According to DD-RSH-CAM, In3AlSb4 [Amm2, #38] has a calculated widest gap near the Fermi level of 0.563 eV and a calculated gap between filled and empty levels of 0.563 eV.

At the PET-OMAD-S (machine-learned potential) level, the Ca3AuSn3Ge2(10-10) surface [P-62m, #189] (19.6 Å thick film) shows a surface energy of 0.57 J/m².

At the r²SCAN+SOC level, a neutral As antisite on the In site (As_In) (site 2 of 4) in In8As7Sb [R3, #146] (calculated in a cell of 32 atoms) shows a calculated widest gap near the Fermi level of 0.359 eV and a calculated gap between filled and empty levels of 0.359 eV.

According to HISS, a thin film exposing the (10-10) face of TaCrGe (thickness t ≈ 12 Å (ordered-cell indices), Nb substitution at the outermost Ta sites) (remark: doubtful) has a work function of 4.09 eV.

At the hybrid DFT (HSE06) level, the InSn2Sb(110) surface [I-42d, #122] (9.3 Å thick film) (remark: doubtful: it includes the strain energy of another functional's geometry) shows a surface energy of 0.53 J/m².

At the r²SCAN+rVV10 level, a neutral vacancy on the Fe sublattice (V_Fe) (site 3 of 4) in Fe4Co5Ni7 [P2/m, #10] (calculated in a cell of 32 atoms) shows a density of states within about 0.4 eV of the Fermi level of 0.712 states/eV per atom, a spin polarisation near the Fermi level of -62.82 %, a net spin moment of the cell of 48.4 μB and a largest spin moment on one atom of 3.088 μB.

According to optPBE-vdW, Y4Sc3 [I4/mmm, #139] (remark: doubtful: it includes the strain energy of another functional's geometry) has an energy of formation of 0.07 eV per atom.

At the r²SCAN+SOC level, Ca2BiF [P21/c, #14] shows a mean electron mass of 0.17 electron masses.

According to DFT (r2SCAN), Co replacing Fe (Co_Fe) in MnFe2ZnN [P4/mmm, #123] (substitution level 1/12) (remark: doubtful) has a substitution energy of -0.02 eV.

According to DFT (r2SCAN), the Pd5Sn(100) surface [Cmmm, #65] (8.0 Å thick film) has a surface energy of 1.48 J/m².

According to DFT (r2SCAN), the rhombohedral ScCuO2(11-20) surface (6.4 Å thick film) has an electron affinity of 1.78 eV.

According to DFT (r2SCAN), the Ba2IrO4(001) surface [I4/mmm, #139] (6.6 Å thick film) has a work function of 2.15 eV.

According to MS1, S replacing O (S_O) (next to 2 Ca and 2 Sn) in perovskite CaSnO3 (substitution level 1/24) has a calculated widest gap near the Fermi level of 2.543 eV and a calculated gap between filled and empty levels of 2.543 eV. As measured, undoped CaSnO3 (Pnma) has a band gap of 4.6 eV (powder, diffuse reflectance).

According to r²SCAN-L, a neutral Cd antisite on the Te site (Cd_Te) in MgCd7Se6Te2 [C2, #5] (32-atom supercell, referenced to the pure elements) (remark: doubtful: it includes the strain energy of another functional's geometry) has a defect formation energy of 2.68 eV.

According to PET-MAD-S 1.6 (machine-learned potential), Ga substituting for In in La7In [Fm-3m] (1 in 4) has a substitution energy of 0.54 eV.

At the DFT-PBEsol level, a neutral Ru antisite on the vanadium site (Ru_V) (next to 8 V) in V7Ru [Im-3m, #229] (calculated in a cell of 32 atoms) shows a density of states within about 0.4 eV of the Fermi level of 1.153 states/eV per atom.

At the optB88-vdW level, Ir replacing Ni (Ir_Ni) in FePt2Ni [P4/mmm, #123] (substitution level 1/8) (remark: doubtful: it includes the strain energy of another functional's geometry) shows a substitution energy of 0.50 eV.

At the DFT-PBEsol level, the Ca2PtAu(110) surface [P4/mmm, #123] (9.9 Å thick film) shows a surface energy of 0.77 J/m².

At the r²SCAN+D3(BJ) level, a two-dimensional (2D) nanosheet of Hf2SSe3 [P21/m, #11] (2-layer-thick film) shows an electron affinity of 4.99 eV.

According to DFT-PBEsol, C replacing O (C_O) (4-fold site) in high-pressure clinoenstatite (MgSiO3) [C2/c, #15] (dopant: C, 4.17%) has a net spin moment of the cell of 2 μB and a largest spin moment on one atom of 0.929 μB.

According to DFT (r2SCAN), a thin film exposing the (110) face of Y2NiZn (approximately 10 Å thick, with Lu on the outermost Y sites) has a work function of 3.45 eV.

According to rev-vdW-DF2, the LaPtAlSi2(100) surface [I4mm, #107] (6.5 Å thick film) has a work function of 4.07 eV.

At the hybrid DFT (HSE06) level, MgZnSe2 [Pna21] shows a calculated band gap of 3.03 eV.

At the r²SCAN-L level, W replacing Mn (W_Mn) in MnAl12 [Im-3, #204] (substitution level 1/4) (remark: doubtful: it includes the strain energy of another functional's geometry) shows a substitution energy of 0.30 eV.